{"compound": "rhombohedral AuCa2N", "space_group": "R-3m", "system": "on the lattice of Ba2AuN", "method": "HSE06", "calculated smallest direct gap [eV]": 1.314}
{"compound": "rhombohedral Bi2Te3", "space_group": "R3m", "expt.": "Bi2Te3 (R-3m): volume = 33.87 Å³/atom (diffraction)", "method": "PET-MAD-S 1.6+D3(BJ) (machine-learned potential)", "volume [Å³ per atom]": 35.2}
{"compound": "Sr2CdTeO6", "space_group": "Fm-3m", "method": "PBEsol", "remark": "without LO-TO splitting", "top optical phonon [cm⁻¹]": 770}
{"compound": "rhombohedral AlCNb2", "space_group": "R3m", "method": "r2SCAN", "energy of formation [eV per atom]": -0.62}
{"compound": "rhombohedral CMoNTa", "space_group": "R3m", "system": "on the lattice of TaNbCN", "method": "r2SCAN", "mean distance to the nearest neighbour [Å]": 2.146, "mean distance from the Mo site to its 6 nearest neighbours [Å]": 2.273}
{"compound": "Bi3SbTe4S2", "space_group": "Pm", "method": "MACE-MPA-0+D3(BJ) (machine-learned potential)", "shear modulus (Hill average) [GPa]": 18.63, "Young's modulus (Hill average) [GPa]": 47.25, "highest zone-centre vibration of the computed cell [cm⁻¹]": 223.6, "energy of mixing from Bi2Te2S and Sb2Te2S in the R-3m structure [meV/atom]": 0.900, "Poisson's ratio (Hill average)": 0.268}
{"compound": "tetragonal AsS3Sc4", "space_group": "I4/mmm", "method": "PET-OMAD-S (machine-learned potential)", "shear modulus (Hill average) [GPa]": 57.66, "Young's modulus (Hill average) [GPa]": 145.8, "elastic constant C11 [GPa]": 250.7, "elastic constant C12 [GPa]": 28.49, "elastic constant C13 [GPa]": 29.13, "elastic constant C33 [GPa]": 251.4}
{"compound": "tetragonal AgCsI2", "space_group": "P4/nmm", "method": "r2SCAN", "lowest optical phonon at the zone centre (negative if imaginary) [cm⁻¹]": 19.61, "mean electronic relative permittivity": 3.689, "long-wavelength refractive index (mean over directions)": 1.921, "birefringence (extraordinary less ordinary index)": -0.080}